First-principles data

Q: What does r2SCAN+rVV10 shifted to the HSE06 gap give for Cu$_2$Rb$_2$GeCl$_6$ in C2/m?
A: The static refractive index n(0) is 1.96, the electronic dielectric constant is 3.85, the refractive index at 589 nm is 2.06, the static electronic birefringence is 0.085, the birefringence (λ = 589 nm) is 0.108 and the Abbe number V$_d$ is 11.

Task: estimate the r2SCAN shifted to the HSE06 gap + spin-orbit coupling result for BeTl$_2$Br$_4$ in P2$_1$/m.
Answer: static refractive index n(0) 2.10, electronic dielectric constant 4.40, refractive index at 589 nm 2.18, static electronic birefringence 0.046, birefringence (λ = 589 nm) 0.052 and Abbe number V$_d$ 17

Task: estimate the r2SCAN+rVV10 shifted to the HSE06 gap result for Rb4La3SbS8 in R-3m.
Answer: static refractive index n(0) 2.32, electronic dielectric constant 5.40, refractive index at 589 nm 2.51, static electronic birefringence 0.177, birefringence (λ = 589 nm) 0.253 and Abbe number V$_d$ 8.3

Q: What does r2SCAN+U shifted to the HSE06 gap give for V2O3F3 in P1?
A: The static refractive index n(0) is 2.13, the electronic dielectric constant is 4.56, the refractive index at 589 nm is 2.33, the static electronic birefringence is 0.678, the birefringence (λ = 589 nm) is 0.888 and the Abbe number V$_d$ is 4.9.

Q: What does r2SCAN+U shifted to the HSE06 gap give for TiFr$_2$F$_5$ in Pmmm?
A: The static refractive index n(0) is 1.50, the electronic dielectric constant is 2.26, the refractive index at 589 nm is 1.51, the static electronic birefringence is 0.012, the birefringence (λ = 589 nm) is 0.013 and the Abbe number V$_d$ is 70.

Q: What does r2SCAN+U+rVV10 shifted to the HSE06 gap give for CrRbCl$_3$ in C2/c?
A: The static refractive index n(0) is 1.71, the electronic dielectric constant is 2.93, the refractive index at 589 nm is 1.74, the static electronic birefringence is 0.042, the birefringence (λ = 589 nm) is 0.045 and the Abbe number V$_d$ is 39.

Task: estimate the r2SCAN shifted to the HSE06 gap result for MoLa$_2$N$_4$ in P2$_1$/c.
Answer: static refractive index n(0) 2.72, electronic dielectric constant 7.39, refractive index at 589 nm 2.92, static electronic birefringence 0.129, birefringence (λ = 589 nm) 0.176 and Abbe number V$_d$ 10

Task: estimate the r2SCAN shifted to the HSE06 gap result for MoCaO$_4$ in I4$_1$/amd.
Answer: static refractive index n(0) 1.93, electronic dielectric constant 3.71, refractive index at 589 nm 1.97, static electronic birefringence 0.105, birefringence (λ = 589 nm) 0.113 and Abbe number V$_d$ 32
When MoCaO4 (powellite, I41/a) is measured, the size of the birefringence is 0.011 (at 589 nm). When MoCaO4 (powellite, tetragonal, I41/a) is measured, the refractive index is 1.974 (at 589 nm).

Task: estimate the r2SCAN shifted to the HSE06 gap result for Ti$_6$Ba$_2$O$_{11}$N$_2$ in C2/m.
Answer: static refractive index n(0) 2.33, electronic dielectric constant 5.45, refractive index at 589 nm 2.46, static electronic birefringence 0.191, birefringence (λ = 589 nm) 0.245 and Abbe number V$_d$ 13

Task: estimate the r2SCAN+U shifted to the HSE06 gap result for Mo$_2$La$_5$O$_{12}$ in P1.
Answer: static refractive index n(0) 2.16, electronic dielectric constant 4.66, refractive index at 589 nm 2.25, static electronic birefringence 0.152, birefringence (λ = 589 nm) 0.207 and direct absorption onset at α = 1 μm⁻¹ 1.82 eV

Q: What does r2SCAN+U shifted to the HSE06 gap give for NpFeCdO$_6$ in P4$_2$nm?
A: The static refractive index n(0) is 2.40, the electronic dielectric constant is 5.78, the refractive index at 589 nm is 2.60, the static electronic birefringence is 0.064, the birefringence (λ = 589 nm) is 0.050 and the direct absorption onset at α = 1 μm⁻¹ is 2.46 eV.

Task: estimate the r2SCAN shifted to the HSE06 gap result for Cs$_3$PuP$_2$O$_8$ in C2/m.
Answer: static refractive index n(0) 1.65, electronic dielectric constant 2.71, refractive index at 589 nm 1.66, static electronic birefringence 0.024, birefringence (λ = 589 nm) 0.026 and Abbe number V$_d$ 66

Q: What does r2SCAN shifted to the HSE06 gap give for Ac$_2$CN$_2$Se$_2$ in C2/m?
A: The static refractive index n(0) is 2.26, the electronic dielectric constant is 5.09, the refractive index at 589 nm is 2.35, the static electronic birefringence is 0.292, the birefringence (λ = 589 nm) is 0.326 and the Abbe number V$_d$ is 18.

Task: estimate the r2SCAN+rVV10 shifted to the HSE06 gap result for Cs$_2$SiSeS$_2$ in C2/m.
Answer: static refractive index n(0) 1.95, electronic dielectric constant 3.78, refractive index at 589 nm 2.00, static electronic birefringence 0.119, birefringence (λ = 589 nm) 0.144 and Abbe number V$_d$ 22

Task: estimate the r2SCAN+rVV10 shifted to the HSE06 gap result for Cd2SeS in P-4m2.
Answer: static refractive index n(0) 2.39, electronic dielectric constant 5.73, refractive index at 589 nm 2.63, static electronic birefringence 0.001, birefringence (λ = 589 nm) 0.025 and direct absorption onset at α = 1 μm⁻¹ 1.79 eV
Measurements on Cd2SeS (alloy, P63mc) find a refractive index of 2.35 (film, transmission).

Q: What does r2SCAN shifted to the HSE06 gap + spin-orbit coupling give for Rb$_2$U$_3$O$_{14}$Te$_2$ in P$\bar{1}$?
A: The static refractive index n(0) is 1.86, the electronic dielectric constant is 3.48, the refractive index at 589 nm is 1.91, the static electronic birefringence is 0.103, the birefringence (λ = 589 nm) is 0.115 and the Abbe number V$_d$ is 26.

Q: What does r2SCAN shifted to the HSE06 gap give for LaAuOTe in P4/nmm?
A: The static refractive index n(0) is 3.01, the electronic dielectric constant is 9.06, the refractive index at 589 nm is 3.51, the static electronic birefringence is 0.099, the birefringence (λ = 589 nm) is 0.115 and the direct absorption onset at α = 1 μm⁻¹ is 1.71 eV.

Task: estimate the r2SCAN+rVV10 shifted to the HSE06 gap result for C$_{10}$H$_{10}$Cl$_2$N$_2$ in P$\bar{1}$.
Answer: static refractive index n(0) 1.76, electronic dielectric constant 3.11, refractive index at 589 nm 1.81, static electronic birefringence 0.421, birefringence (λ = 589 nm) 0.482 and Abbe number V$_d$ 22

Task: estimate the r2SCAN+rVV10 shifted to the HSE06 gap result for C10H6O4 in Fdd2.
Answer: static refractive index n(0) 1.86, electronic dielectric constant 3.46, refractive index at 589 nm 1.96, static electronic birefringence 0.432, birefringence (λ = 589 nm) 0.531 and Abbe number V$_d$ 9.8

Task: estimate the r2SCAN+rVV10 shifted to the HSE06 gap result for ScAgFr$_2$Cl$_6$ in Fm$\bar{3}$m.
Answer: static refractive index n(0) 1.82, electronic dielectric constant 3.30, refractive index at 589 nm 1.85, Abbe number V$_d$ 35, direct absorption onset at α = 1 μm⁻¹ 4.95 eV and computed onset energy in excess of the band gap E$_g$ 0.04 eV

Q: What does r2SCAN shifted to the HSE06 gap give for SrCm$_2$F$_8$ in C2/m?
A: The static refractive index n(0) is 1.59, the electronic dielectric constant is 2.51, the refractive index at 589 nm is 1.59, the static electronic birefringence is 0.028, the birefringence (λ = 589 nm) is 0.029 and the Abbe number V$_d$ is 94.

Q: What does r2SCAN+U shifted to the HSE06 gap give for PtMnLi$_4$O$_6$ in C2?
A: The static refractive index n(0) is 2.25, the electronic dielectric constant is 5.05, the refractive index at 589 nm is 2.35, the static electronic birefringence is 0.172, the birefringence (λ = 589 nm) is 0.203 and the Abbe number V$_d$ is 16.

Q: What does r2SCAN+U+rVV10 shifted to the HSE06 gap give for MnN$_2$H$_6$Br$_2$ in C2/m?
A: The static refractive index n(0) is 1.75, the electronic dielectric constant is 3.07, the refractive index at 589 nm is 1.78, the static electronic birefringence is 0.094, the birefringence (λ = 589 nm) is 0.102 and the Abbe number V$_d$ is 36.

Q: What does r2SCAN+U shifted to the HSE06 gap give for TiMnCaSrO$_6$ in P2$_1$?
A: The static refractive index n(0) is 2.34, the electronic dielectric constant is 5.49, the refractive index at 589 nm is 2.48, the static electronic birefringence is 0.007, the birefringence (λ = 589 nm) is 0.009 and the Abbe number V$_d$ is 12.

Task: estimate the r2SCAN shifted to the HSE06 gap result for Bi$_2$K$_2$O$_5$ in P1.
Answer: static refractive index n(0) 1.91, electronic dielectric constant 3.66, refractive index at 589 nm 1.99, static electronic birefringence 0.106, birefringence (λ = 589 nm) 0.132 and Abbe number V$_d$ 14

Q: What does r2SCAN+U shifted to the HSE06 gap give for UTl$_3$F$_7$ in Cm?
A: The static refractive index n(0) is 1.73, the electronic dielectric constant is 2.98, the refractive index at 589 nm is 1.76, the static electronic birefringence is 0.045, the birefringence (λ = 589 nm) is 0.051 and the Abbe number V$_d$ is 35.

Q: What does r2SCAN+rVV10 shifted to the HSE06 gap give for PuTlSe$_2$ in R$\bar{3}$m?
A: The static refractive index n(0) is 2.60, the electronic dielectric constant is 6.78, the refractive index at 589 nm is 2.82, the static electronic birefringence is 0.123, the birefringence (λ = 589 nm) is 0.256 and the direct absorption onset at α = 1 μm⁻¹ is 2.49 eV.

Q: What does r2SCAN+rVV10 shifted to the HSE06 gap give for NpNd$_2$Rb$_2$S$_6$ in C2/m?
A: The static refractive index n(0) is 2.08, the electronic dielectric constant is 4.35, the refractive index at 589 nm is 2.17, the static electronic birefringence is 0.156, the birefringence (λ = 589 nm) is 0.191 and the Abbe number V$_d$ is 17.

Q: What does r2SCAN shifted to the HSE06 gap give for NbLi$_2$S$_3$ in P$\bar{1}$?
A: The static refractive index n(0) is 2.93, the electronic dielectric constant is 8.58, the refractive index at 589 nm is 2.91, the static electronic birefringence is 0.396, the birefringence (λ = 589 nm) is 0.689 and the direct absorption onset at α = 1 μm⁻¹ is 1.23 eV.

Q: What does r2SCAN shifted to the HSE06 gap give for BiMnS2Cl in Pnma?
A: The static refractive index n(0) is 2.71, the electronic dielectric constant is 7.36, the refractive index at 589 nm is 2.95, the static electronic birefringence is 0.192, the birefringence (λ = 589 nm) is 0.269 and the Abbe number V$_d$ is 8.4.

Q: What does r2SCAN+rVV10 shifted to the HSE06 gap give for NpCa$_2$K$_3$Se$_6$ in C2/m?
A: The static refractive index n(0) is 2.35, the electronic dielectric constant is 5.53, the refractive index at 589 nm is 2.70, the static electronic birefringence is 0.160, the birefringence (λ = 589 nm) is 0.914 and the direct absorption onset at α = 1 μm⁻¹ is 1.75 eV.

Q: What does r2SCAN shifted to the HSE06 gap give for NaKS in Pnma?
A: The static refractive index n(0) is 1.85, the electronic dielectric constant is 3.43, the refractive index at 589 nm is 1.92, the static electronic birefringence is 0.019, the birefringence (λ = 589 nm) is 0.025 and the Abbe number V$_d$ is 17.